Computed values

Within r2SCAN meta-GGA, PbHf2O6 [Pbcn] is found to have a formation energy of -2.82 eV/atom.
Experiment gives Sm2Sn2O7 (Fd-3m) a formation enthalpy of -3059 kJ/mol (drop solution calorimetry with the oxides' enthalpies). Sm2Sn2O7 [Fd-3m] was studied in r2SCAN meta-GGA, where its formation energy equals -2.83 eV/atom.